Computed values

At the TPSSh level, orthorhombic GaAgSeTe (space group #24) shows a theoretical band gap of 1.08 eV.

At the GGA-PBEsol level, trigonal Ta2SrBa3O9 (space group #164) (-2% biaxial strain in the (0001) plane) shows a volume of 15.1 Å³/atom. In the lab, unstrained Ta2SrBa3O9 (P63/mmc) shows a volume of 16.34 Å³/atom (diffraction).

At the GGA-PBEsol level, Pb4Cd2S3Se3 (space group C2/m) (+0.75% uniaxial strain along [010]) shows a volume of 25.1 Å³/atom.

According to DFT-LDA, monoclinic InAg (space group #12) has a density of states within about 0.2 eV of the Fermi level of 0.318 states/eV per atom and a mean Fermi velocity of 12.05 10⁵ m/s.

According to rVV10, trigonal Ga3InTe3S (space group #156) (at 1.5 GPa) has a volume of 29.2 Å³/atom.

According to GGA-PBEsol, orthorhombic Al2YB2N5 (space group #44) has a volume of 9.4 Å³/atom.

At the r2SCAN meta-GGA level, monoclinic BiScCs2Te4 (space group #10) shows a static dielectric constant of 19.7.

At the vdW-DF3-opt2 level, Y10PN (space group P2/m) shows a formation energy of -0.52 eV/atom.

According to AM05, rhombohedral Ag3NO3Se (space group #161) has a formation energy of 0.02 eV/atom.

According to GGA-PBEsol, trigonal CdMgSSe (space group #156) (+3% biaxial strain in the (0001) plane, other dimensions held) (remark: without LO-TO splitting) has a highest zone-center phonon frequency of 307 cm-1.

According to PET-OMat-S (machine-learned potential), WC-type NbN (space group P-6m2) (-2% uniaxial strain along [11-20]) has a volume of 11.0 Å³/atom. As measured, unstrained NbN (P-6m2) has a volume of 10.44 Å³/atom (diffraction).

At the PBE0 level, monoclinic SiSSe (space group #9) shows a highest zone-centre vibration of the computed cell of 533.1 cm⁻¹.